Simulation summary

When Mg2Co2Ga3 (C2/m, No. 12) is calculated with PET-OMat-S (machine-learned potential), the volume per atom is 15.7 A^3/atom.
We ran r2SCAN meta-GGA on Sc4Au2TlCd (P4/mmm) (2 + 2 superlattice) and found that its volume per atom is 20.9 A^3/atom.
We ran GGA-PBEsol on AgLaPdPtAl2 (P2/m, No. 10) (1 + 1 superlattice) and found that its DOS near EF (about ±0.4 eV) is 0.516 states/eV per atom.
When CoPdPt6Si2Ge2 (Pm, No. 6) (1 + 1 superlattice) is calculated with GGA-PBEsol, the formation energy from the elements is -0.50 eV/atom.
We ran revM11 on Mg2Zn2SSe3 (Cm, No. 8) and found that its computed electronic band gap is 7.59 eV.
We ran SevenNet-0 (machine-learned potential) on Co4Pt2Al3Ga3 (Pmmm, No. 47) (2 + 2 superlattice) (remark: doubtful: it relaxed to a cell whose proportions differ from the given one's by over 8%) and found that its formation energy from the elements is -0.58 eV/atom.
When BSiGeAs (P-4, No. 81) (2 + 2 superlattice) is calculated with PET-MAD-S 1.6 (machine-learned potential), the formation energy from the elements is -0.01 eV/atom.
When VIr2Si3 (R3m, No. 160) is calculated with r2SCAN meta-GGA, the DOS near EF (about ±0.4 eV) is 0.363 states/eV per atom.
We ran HSE06 hybrid DFT on ZrSiO4 (I41/amd) and found that its computed electronic band gap is 6.52 eV. When it is measured, the band gap is 7.1 eV (estimate from synchrotron-excited luminescence spectra).
When GaVO4 (I-4, No. 82) is calculated with RPA@r2SCAN, the formation energy from the elements is -2.14 eV/atom.
When ZnCdAs4 (F222, No. 22) (1 + 1 superlattice) is calculated with r2SCAN meta-GGA, the formation energy from the elements is -0.15 eV/atom.
When FeCoGaGe (P4/nmm, No. 129) (1 + 1 superlattice) is calculated with MACE-MPA-0 (machine-learned potential), the Voigt–Reuss–Hill shear modulus is 62.63 GPa, the VRH Young's modulus is 167.5 GPa, the Poisson's ratio (Voigt–Reuss–Hill average) is 0.338, the isotropic aggregate VP is 5.346 km/s, the transverse elastic wave velocity in the polycrystal is 2.647 km/s and the Debye temperature ΘD from the average sound velocity is 387.0 K.
When purple plague (AuAl2) (Fm-3m, No. 225) is calculated with r2SCAN meta-GGA, the volume per atom is 18.1 A^3/atom. As measured, it has a volume of 18.00 Å³/atom (diffraction).
We ran GGA-PBEsol on CaSn2S3 (P-3m1) and found that its Debye temperature ΘD from the average sound velocity is 320.0 K.
We ran r2SCAN meta-GGA on Zr2Si (P4/nmm, No. 129) and found that its computed electronic band gap is 0.00 eV. When Zr2Si (tetragonal, I4/mcm) is measured, the band gap is 0 eV (metallic, no gap).
We ran PET-OMAD-S (machine-learned potential) on Ti6TeS (Amm2, No. 38) (1 + 1 superlattice) and found that its formation energy from the elements is -0.65 eV/atom.
When LaCuAuGaGe (P-4m2, No. 115) (2 + 2 superlattice) is calculated with HSE06 hybrid DFT, the formation energy from the elements is -0.64 eV/atom.
We ran PBEsol+DMFT on La2Co2NiPt (Pmma, No. 51) (1 + 1 superlattice) and found that its computed electronic band gap is 0.00 eV.
We ran DFT-LDA on LuKF4 (P4/mmm) and found that its volume per atom is 13.8 A^3/atom.
When GaInSeS (P3m1, No. 156) is calculated with r2SCAN+D3(BJ), the formation energy from the elements is -0.70 eV/atom.
When Hf3Ti3Te4Se2 (R32, No. 155) (2 + 2 superlattice) is calculated with r2SCAN meta-GGA, the formation energy from the elements is -0.89 eV/atom.
We ran SevenNet-l3i5 (machine-learned potential) on HgGeBi2 (I-42d) and found that its ω_max(Γ) of the simulation cell is 155.0 cm⁻¹.
We ran PET-OMat-S (machine-learned potential) on ZrTiAl6 (I4mm, No. 107) (1 + 1 superlattice) and found that its Debye temperature ΘD from the average sound velocity is 575.6 K.
We ran MACE-MPA-0 (machine-learned potential) on Zr2Rh (I4/mmm) and found that its volume per atom is 19.4 A^3/atom.
When Zr4MnFe3 (P4/mmm, No. 123) is calculated with HISS, the computed electronic band gap is 0.00 eV.
When NaLiTi2S4 (P2_1/m, No. 11) (2 + 2 superlattice) is calculated with mBEEF, the DOS near EF (about ±0.4 eV) is 0.488 states/eV per atom.
We ran PET-MAD-S 1.6 (machine-learned potential) on AgCu2I2Br2 (P-42m, No. 111) (2 + 2 superlattice) and found that its Voigt–Reuss–Hill shear modulus is 6.47 GPa, its VRH Young's modulus is 17.59 GPa, its stiffness matrix element C11 is 28.33 GPa, its stiffness matrix element C12 is 20.43 GPa, its stiffness matrix element C13 is 17.60 GPa and its stiffness matrix element C33 is 23.34 GPa.
When MnRu2Sb (P4/mmm, No. 123) is calculated with r2SCAN meta-GGA (remark: doubtful: it includes the strain energy of another functional's geometry), the formation energy from the elements is -0.15 eV/atom.
When Ti2Cu3 (I4/mmm, No. 139) is calculated with r2SCAN meta-GGA, the DOS near EF (about ±0.4 eV) is 0.626 states/eV per atom, the spin polarization near the Fermi level is 0.62 % and the maximum local spin moment is 0.468 Bohr magnetons.
We ran MS-B86bl on RuN2 (Pnnm, No. 58) and found that its formation energy from the elements is 0.54 eV/atom.
We ran r2SCAN meta-GGA on YCoFeSi2 (I-4m2, No. 119) and found that its DOS near EF (about ±0.4 eV) is 0.491 states/eV per atom.
We ran HSE06+D3 on an atomically thin sheet of LuOBr (two layers, parallel, Br over Lu) and found that its electron affinity χ is 2.83 eV.